Simulation summary

When Ti6HfAl (space group P-6m2) (-0.5% biaxial strain in the (0001) plane) is calculated with DFT-r2SCAN (remark: without LO-TO splitting), the highest phonon wavenumber at q = 0 (without LO–TO splitting) is 289 cm-1.
We ran DFT-HSE06 on S1 Te1 Zn2 (space group P3m1) (-1.5% uniaxial strain along [0001]) and found that its theoretical energy gap is 1.3 eV. When unstrained ZnS0.5Te0.5 (alloy) is measured, the band gap is 2.36 eV.
When Al1 As3 Ga3 N1 (space group Pm) (+0.5% biaxial strain in the (001) plane) is calculated with DFT-PBEsol, the softest optical mode frequency at q = 0 (negative if unstable) is 45.57 cm-1.
We ran MACE-MPA-0 (machine-learned potential) on MgCdZnS3 (space group P3m1) (-2.4% biaxial strain in the (0001) plane) and found that its strain energy Es is 9.028 meV atom⁻¹ and its half-trace of the in-plane stress tensor (compression negative) is -2.673 GPa.
When Ca2 O3 Sr1 (space group P-3m1) is calculated with DFT-HSE06, the theoretical Eg^dir is 5.309 eV.
We ran MACE-MPA-0 (machine-learned potential) on O11 Sc2 Ti4 (space group C2/m) and found that its cell volume per atom is 12 A^3/atom.
We ran vdW-DF3-opt1 on Au1 Ga1 Zn2 (space group P4/mmm) and found that its E_f is -0.1 eV per atom.
We ran vdW-DF3-opt1 on Ta4 W1 (space group I4/m) and found that its density of states N(E) averaged over approximately EF ± 0.2 eV is 1.086 states/eV per atom.
We ran DFT-PBEsol on B4 magnesium selenide (+1.2% biaxial strain in the (10-10) plane) (remark: without LO-TO splitting) and found that its highest phonon wavenumber at q = 0 (without LO–TO splitting) is 287 cm-1.
We ran DFT (LDA) on Ge4 S1 Te3 (space group R-3m) and found that its softest optical mode frequency at q = 0 (negative if unstable) is -115.7 cm-1.
When InB4PSb4 (space group I-4) is calculated with BEEF-vdW, the reciprocal of the direction-averaged inverse hole effective mass is 0.218 m_0.
When N3 Ta1 W2 (space group Cm) is calculated with AM05 (remark: doubtful: it includes the strain energy of another functional's geometry), the E_f is -0.7 eV per atom.
We ran r2SCAN+rVV10 on Bi2 Ge1 Te4 (space group R-3m) (+1.5% uniaxial strain along [1-100]) and found that its lattice parameter a is 4.379 Å, its c is 41.72 Å, its ρ is 7.264 g/cm³, its ⟨dNN⟩ is 3.029 Å, its minimum distance from Te to its nearest neighbors is 3.001 Å and its longest Te bond length in the first coordination shell is 3.267 Å. When unstrained Bi2 Ge1 Te4 (R-3m) is measured, a = 4.328, c = 41.358 Å (powder XRD). When unstrained Bi2 Ge1 Te4 (hexagonal, R-3m) is measured, the density is 7.54 g/cm³ (experimental density).
When CsKS (space group R-3m) is calculated with DFT-r2SCAN, the E_f is -1.2 eV per atom.
When BaCl4 (space group P-1) is calculated with DFT-r2SCAN (remark: doubtful), the reciprocal of the direction-averaged inverse hole effective mass is 2.603 m_0.
We ran DFT-r2SCAN on Au1 Mg1 Pt1 Sc1 (space group P4mm) (on the lattice of MgScIrPt) and found that its density of states N(E) averaged over approximately EF ± 0.2 eV is 0.387 states/eV per atom, its mean Fermi speed is 7.863 10⁵ m/s, its ħω_p (directional average) is 6.908 eV, its ab-plane unscreened plasma frequency is 6.732 eV, its unscreened plasma frequency along c is 7.248 eV and its direction-averaged ρλ is 9.011 10⁻¹⁶ Ω m².
When Ca1 Cu4 P2 (space group R-3m) (on the lattice of CaCu4As2) is calculated with DFT-r2SCAN, the density of states N(E) averaged over approximately EF ± 0.2 eV is 0.155 states/eV per atom.
We ran optB88-vdW on Bi1 O6 Pb1 Pt1 (space group P312) and found that its cell volume per atom is 14 A^3/atom.
We ran DFT-r2SCAN on In2 S1 Si1 Te2 (space group P3m1) and found that its softest optical mode frequency at q = 0 (negative if unstable) is 37.93 cm-1.
We ran rev-vdW-DF2 on Hf2 N1 Zn1 (space group P63/mmc) and found that its theoretical energy gap is 0.0 eV.
When Al1 In1 Rb2 S4 (space group P2/m) is calculated with DFT-PBEsol (remark: without LO-TO splitting), the highest phonon wavenumber at q = 0 (without LO–TO splitting) is 343 cm-1.
When Br4 In1 K2 Tl1 (space group P2/m) is calculated with HISS+SOC, the theoretical Eg^dir is 3.702 eV.
We ran DFT-r2SCAN on RbAcS2 (space group P63/mmc) and found that its E_f is -2.2 eV per atom.
When Ge12 Pb1 Si3 (space group P3m1) is calculated with GFN1-xTB (tight binding), the C33 is 120.2 GPa, the C44 is 23.83 GPa, the VRH Poisson's ratio is 0.314, the longitudinal acoustic velocity (polycrystalline average) is 4.615 km/s, the transverse sound velocity vt of the polycrystalline aggregate is 2.403 km/s and the θD from the mean sound velocity is 274.7 K.
When Al1 Ga3 P2 Sb2 (space group Cmm2) (+4.5% uniaxial strain along [001]) is calculated with r2SCAN+rVV10, the cell volume per atom is 25 A^3/atom.
We ran DFT-HSE06 on NiAlGa (space group Amm2) (remark: doubtful: the k-mesh, or the interpolation on it, may be too coarse) and found that its density of states N(E) averaged over approximately EF ± 0.2 eV is 0.304 states/eV per atom.
When S1 Sc1 Te3 Tl2 Y1 (space group Pm) is calculated with DFT-PBEsol (remark: without LO-TO splitting), the highest phonon wavenumber at q = 0 (without LO–TO splitting) is 248 cm-1.
When As1 Y1 Zr1 (space group P4/nmm) is calculated with DFT-HSE06, the theoretical energy gap is 0.0 eV.
We ran PBEsol+U on Pb2CuZnO4 (space group P4/mmm) and found that its density of states N(E) averaged over approximately EF ± 0.2 eV is 0.103 states/eV per atom.
We ran DFT-r2SCAN on As2 O7 Sc2 Sr1 (space group R32) and found that its reciprocal of the direction-averaged inverse hole effective mass is 2.041 m_0.
We ran DD-r2SCANH+SOC on Mg3 Pb1 S1 Se2 Te1 (space group Cm) and found that its theoretical energy gap is 2.7 eV.
When Hf3 Pd2 Ti1 (space group P4mm) (-2.4% biaxial strain in the (001) plane) is calculated with DFT-PBEsol, the theoretical energy gap is 0.0 eV.